formula	space group	system	functional	remark	result	experiment
ZnBi2SnO6	R3	-	DFT (PBE)	doubtful: it includes the strain energy of another functional's geometry	formation enthalpy -1.40 eV atom⁻¹	-
TiSiC2	Cm	-2.4% biaxial strain parallel to (001)	r2SCAN meta-GGA	-	hole effective mass (harmonic mean over directions) 0.908 m0	-
WMo3S4Se4	Pm	(001) plane strained biaxially by +2%, remaining dimensions unchanged	rev-vdW-DF2	-	electron effective mass m* 0.65 m0	-
Al5P4As	I-4	+2.4% [001] uniaxial strain	HSE06@PBE	-	calculated smallest valence-to-conduction band gap at the same k-point 2.535 eV	-
Hf3ZrO8	Amm2	+1.5% biaxial strain parallel to (001)	PET-OMat-S+D3(BJ) (machine-learned potential)	-	cell volume per atom 11.4 Å^3/atom	-
ZrSiSe4	P-4m2	at a pressure of 2 GPa	PET-OMat-S (machine-learned potential)	-	cell volume per atom 22.8 Å^3/atom	-
Ru2GeSi	P2_1	-	HSE06@PBE	doubtful: the k-points may have missed a band edge, or a crossing of bands	calculated smallest valence-to-conduction band gap at the same k-point 0.430 eV	RuSi0.5Ge0.5 (alloy, P213): band gap 0.2 eV (electrical transport)
ZrNbSi2	Immm	-	DFT (PBEsol)	without LO-TO splitting	maximum zone-center phonon frequency (no LO-TO splitting) 369 cm-1	-
Li2MgSn	P4/mmm	-	PBE+D3(BJ)	-	cell volume per atom 18.2 Å^3/atom	-
barium aluminum tantalate	P4/mmm	-2% biaxial strain parallel to (001)	MACE-MPA-0 (machine-learned potential)	-	total energy per atom referenced to zero strain 9.759 meV/atom; mean biaxial stress (tension positive) -5.994 GPa	-
Pb3Hg3STe5	Pmmm	-	SevenNet-0 (machine-learned potential)	without LO-TO splitting	maximum zone-center phonon frequency (no LO-TO splitting) 108 cm-1	-
Sr2TiSnO6	Fm-3m	-0.8% [110] uniaxial strain	DFT (PBE)	-	cell volume per atom 13.0 Å^3/atom	-
FeAgSi2	Pmn21	at 6 GPa	DFT (PBE)	-	magnetic moment 0.25 μ_B/atom	-
FeAl2F9	P-3m1	-2% biaxial strain in the (0001) plane	DFT-LDA	-	largest atomic spin magnetic moment 4.310 Bohr magnetons	-
MoNbN	P3m1	-	DFT (PBEsol)	-	formation enthalpy -0.60 eV atom⁻¹	-
Na3LiS4	P-3m1	(0001) plane strained biaxially by +2.4%, remaining dimensions unchanged	DFT (PBEsol)	-	total energy per atom referenced to zero strain 5.496 meV/atom; mean biaxial stress (tension positive) 1.816 GPa	-
YLuH6O6	P-6	-	MACE-MPA-0 (machine-learned potential)	doubtful: the cell is unstable against strain in DFT	bulk elastic modulus 74 GPa	-
Zr3Nb3Ga2	Pmm2	-	WC	-	density of states within about 0.2 eV of the Fermi energy 1.275 states/eV per atom	-
MnCdTe2	R3m	at a pressure of 1 GPa	DFT (PBEsol)	not the ground state	cell volume per atom 31.5 Å^3/atom	-
PbGe	P63mc	at 4.5 GPa	PET-OMAD-S (machine-learned potential)	-	ΔH relative to the NiAs structure type 114.8 meV/atom	-
MgCd2HgSe4	Pmm2	+1.5% uniaxial strain along [010]	DFT (PBE)	-	total energy per atom referenced to zero strain 0.791 meV/atom; applied uniaxial stress (σ > 0 for tension) 0.626 GPa	-
AlInN2	P4/mmm	-	DFT (PBE)	-	elastic constant C33 306.2 GPa; elastic constant C44 169.2 GPa; νH 0.234; speed of sound (longitudinal, polycrystalline) 7.550 km s⁻¹; isotropic aggregate VS 4.452 km s⁻¹; Debye temperature from elastic constants 659.8 K	-
AlVSe2Te2	-	2D slab	DFT (PBEsol)	-	density of states within about 0.2 eV of the Fermi energy 0.447 states/eV per atom; spin polarisation in the vicinity of the Fermi level 39.18 %; largest atomic spin magnetic moment 0.711 Bohr magnetons	-
rock-salt TaC	Fm-3m	-0.75% uniaxial strain along [111]	DFT (PBE)	-	N(EF) 0.320 states/eV per atom; Fermi velocity averaged over the Fermi surface 9.625 10⁵ m/s; applied uniaxial stress (σ > 0 for tension) -3.230 GPa	-